First-principles data

compound  symmetry  expt.  theory  result
KPrPdO3  C2/m  -  DFT (PBE)  ΔEf -1.90 eV/atom
BeIn2Pd6  No. 189  -  r2SCAN meta-GGA  total magnetic moment per atom 0.00 μB per atom
Li3RuO4  P2/c  -  HSE06 hybrid DFT  calculated smallest direct gap 2.84 eV
BaCrO3  No. 140  -  r²SCAN linear response, Monte Carlo  T_N (linear response) 210 K
AgF6Rb2Sc  No. 225  -  HSE06 hybrid DFT  calculated Eg 5.22 eV
La2O2(CO3)  Imm2  -  r2SCAN meta-GGA  V/N 14.7 Å^3/atom
NiAs-type MnSe  P63/mmc  -  HSE06 hybrid DFT  maximum atomic magnetic moment μ_max 4.47 μB; μ_0M_s 0.00 T; energy by which FM order is favored over the best competing order -123 meV per magnetic atom
Ba6H26Mg7  No. 71  -  r2SCAN meta-GGA  total magnetic moment per atom 0.00 μB per atom
Fe5K2O8  No. 147  -  r²SCAN+U  density 3.30 g/cm^3; energy above the lowest-energy combination of other phases 156 meV/atom; density of states at the Fermi level 0.13 per eV per atom
BaCuTe3Y  No. 63  volume 30.44 Å³/atom (diffraction)  DFT (PBE)  V/N 31.7 Å^3/atom
As3CaCu3Mg2  No. 129  -  HSE06 hybrid DFT  calculated Eg 0.33 eV
Cl6FNa3Zr  No. 186  -  r2SCAN meta-GGA  V/N 22.9 Å^3/atom